Simulation summary

| Formula | Space group | System | Method | Remark | Result | measured |
|---|---|---|---|---|---|---|
| Cr4 Cu1 Ga1 S8 | F-43m, No. 216 | - | BEEF-vdW | not the ground state | max. atomic spin moment m$_s$ 2.920 μB | ordered moment = 2.47 μB (for Cr, 2 K, powder neutron diffraction) |
| Ir1 O12 Sc6 | R-3, No. 148 | - | OFR2 | - | max. atomic spin moment m$_s$ 1.503 μB | - |
| F3 In1 Mn1 (100) | C2/m, No. 12 | 10.8-Å-thick slab | DFT (PBEsol) | not the ground state | max. atomic spin moment m$_s$ 4.301 μB | - |
| F4 Fe1 Mg1 (001) | C2/c, No. 15 | 7.1-Å-thick slab | BEEF-vdW | - | max. atomic spin moment m$_s$ 3.652 μB | - |
| orthorhombic CaZrO$_3$ | - | C$_{\mathrm{O}}$ center (3-fold site), 1 of 24 replaced | HSE06 hybrid DFT | doubtful: two programs disagree under PBEsol | max. atomic spin moment m$_s$ 1.172 μB | - |
| Cl1 Fe1 O2 Sr1 | C2/m, No. 12 | - | HSE12s | not the ground state | max. atomic spin moment m$_s$ 4.155 μB | - |
| O7 P1 V3 (11-20) | R3m, No. 160 | 4.0-Å-thick slab | HSE06 hybrid DFT | - | max. atomic spin moment m$_s$ 1.949 μB | - |
| Cu1 O6 Ru1 Sr2 | R3, No. 146 | - | PBEsol+SOC | - | max. atomic spin moment m$_s$ 1.015 μB; maximum absolute local orbital moment 0.055 μB | - |
| Fe1 La2 O6 Sn1 | R-3, No. 148 | - | HSE06 hybrid DFT | not the ground state | max. atomic spin moment m$_s$ 3.667 μB | - |
| rhombohedral perovskite KNbO$_3$ | - | Mn$_{\mathrm{Nb}}$ center, 1 of 7 replaced | WC | - | max. atomic spin moment m$_s$ 2.532 μB | - |
| Ba2 La1 O6 Ru1 | P-1, No. 2 | - | TM | not the ground state | max. atomic spin moment m$_s$ 1.998 μB | ordered moment = 1.96 μB (powder, for Ru, neutron diffraction) |
| Br3 Fe1 Tl1 (010) | Pnma, No. 62 | 7.6-Å-thick slab | DFT (PBEsol) | - | max. atomic spin moment m$_s$ 3.339 μB | - |
| Mn3 O8 Te1 | C2/m, No. 12 | - | HSE06 hybrid DFT | not the ground state | max. atomic spin moment m$_s$ 3.455 μB | - |
| Cs1 Mo2 O8 V1 | P-3, No. 147 | - | DFT (PBEsol) | - | max. atomic spin moment m$_s$ 1.324 μB | - |
| γ-GaSe | R3m, rhombohedral | rhenium on the selenium site (site 2 of 2), 1 of 14 replaced | vdW-DF-cx | doubtful: differences from other cells or methods may come from unequal k-meshes, smearings or other settings | max. atomic spin moment m$_s$ 2.545 μB | - |
| Cr1 P1 S4 | C2/m, No. 12 | 2D sheet, 2-layer slab | DFT-LDA | - | max. atomic spin moment m$_s$ 2.929 μB | - |
| Ni1 O4 W1 (110) | P2/c, No. 13 | 10.6-Å-thick slab | SCAN+rVV10 | not the ground state | max. atomic spin moment m$_s$ 1.670 μB | - |
| Al1 Ca2 Mn1 O5 | Cm, No. 8 | - | HSE06 hybrid DFT | - | max. atomic spin moment m$_s$ 3.478 μB | - |
| Bi4 O11 Ta2 | P-1, No. 2 | Ru$_{\mathrm{Ta}}$ center (site 2 of 2), 1 of 4 replaced | DFT (PBEsol) | doubtful: two programs disagree under PBEsol | max. atomic spin moment m$_s$ 1.526 μB | - |
| Fe1 La2 Li1 O6 | R-3, No. 148 | Ti$_{\mathrm{Fe}}$ center, 1 of 4 replaced | DFT (PBEsol) | not the ground state | max. atomic spin moment m$_s$ 2.219 μB | - |
| F5 La1 Mn1 | C2/c, No. 15 | - | DFT (PBEsol) | not the ground state | max. atomic spin moment m$_s$ 4.285 μB | - |
| Ru3 Sn7 | Im-3m, No. 229 | Fe$_{\mathrm{Sn}}$ center (7-fold site), 1 of 28 replaced | HSE06 hybrid DFT | - | max. atomic spin moment m$_s$ 3.512 μB | - |
| orthorhombic BaSi$_2$ | - | F$_{\mathrm{Si}}$ center (site 1 of 3), doped with 3.12% fluorine | r2SCAN meta-GGA | doubtful: the result may have an error that comes from the set-up or the analysis | max. atomic spin moment m$_s$ 0.133 μB | - |
| Fr2CdSe2 | Ibam | neutral Cd vacancy, 30-atom cell | DD-PBE0 | doubtful: differences from other cells or methods may come from unequal k-meshes, smearings or other settings | max. atomic spin moment m$_s$ 0.315 μB | - |